When Fe3Pt (Pm-3m) is measured, a = 3.75 Å (L12 cubic, 300 K). With GGA-PBE, we obtain for L12 Fe3Pt (Pm-3m) a lattice constant a of 3.744 Å, a density of 11.47 g/cm³ and a mean distance to the nearest neighbour of 2.648 Å.
With LDA, we obtain for cristobalite-type boron phosphate (remark: doubtful) a hole mass (harmonic mean over directions) of 3.488 m_e.
With LDA, we obtain for Al4P3As (I-42m) (+1% biaxial strain in the (001) plane) a calculated smallest direct gap of 1.297 eV.
With HSE, we obtain for InCu2ScO4 (P-3m1, no. 164) a calculated band gap of 1.9 eV.